We ran PET-OMat-S (machine-learned potential) on Ga3PAs2 in #44 and found that its enthalpy of formation is -0.36 eV per atom.
When CuRh2O4 in Fd-3m is calculated with PBEsol, the largest atomic spin magnetic moment is 0.227 μ_B. As measured, CuRh2O4 (tetragonally distorted spinel, I41/amd) has an ordered moment of 0.56 μB (powder, for Cu, 4 K, neutron scattering).
When the (100) surface of NaMgF3 in Pnma (8.2 Å film) is calculated with r2SCAN (remark: doubtful: it includes the strain energy of another functional's geometry), the surface energy γ is 0.81 J m⁻².
When C substituting for N (site 3 of 4) in Ti2NbN3 in Pmmm (16.7% C) is calculated with PBEsol, the density of states within about 0.4 eV of the Fermi energy is 0.406 states/eV per atom.
We ran PBE on an InGaBiI(10-10) slab in #186 (4.4 Å film) and found that its calculated band gap is 0.50 eV.
We ran PBEsol on Pt-site Ir in Cs2PtC2 in #164 (1 in 6) (remark: doubtful) and found that its substitution energy is 1.83 eV.
When Sn3Ge3SeS2Te3 in #8 is calculated with MACE-MPA-0 (machine-learned potential), the enthalpy of formation is -0.25 eV per atom.
When Y-site Hf (site 1 of 3) in Y3Sc4N7 in #160 (16.7% Hf) is calculated with r2SCAN, the unit cell dimension a is 3.282 angstrom, the cell parameter along the c axis is 56.39 angstrom, the mean dopant–neighbour distance over the 6 closest atoms is 2.259 angstrom and the ΔV/V (per-atom volumes) is -1.902 %.
When HfZr2Ni3Al3 in #38 is calculated with PBE (remark: doubtful: it includes the strain energy of another functional's geometry), the enthalpy of formation is -0.65 eV per atom.
We ran LDA on MnVSi2 in #4 and found that its net spin moment is 0.12 Bohr magnetons per atom.
We ran PBE+D3(BJ) on Te-site As (next to 3 W) in NbWSe3Te in #6 (1 in 4) and found that its substitution energy is 0.74 eV.
We ran TPSS on Ta-site Nb in TiWTaC3 in #107 (1 in 5) (remark: doubtful: it includes the strain energy of another functional's geometry) and found that its substitution energy is 0.34 eV.
When the (100) surface of SiO2 in I41/amd (3.5 Å film) is calculated with PBEsol, the ionization potential is 8.09 eV. When SiO2 (amorphous) is measured, the ionisation energy is 9.4 eV.
We ran PBE on ordered W0.5Mo0.5Si2 in #65 (remark: without LO-TO splitting) and found that its highest phonon wavenumber at q = 0 (without LO–TO splitting) is 433 1/cm.
When α-GeSe in Pnma is calculated with rev-vdW-DF2, the electron band mass is 0.24 m0.
We ran r2SCAN on the (001) surface of Ca2Sn in Pnma (9.6 Å film) and found that its E_vac − E_F is 3.10 eV.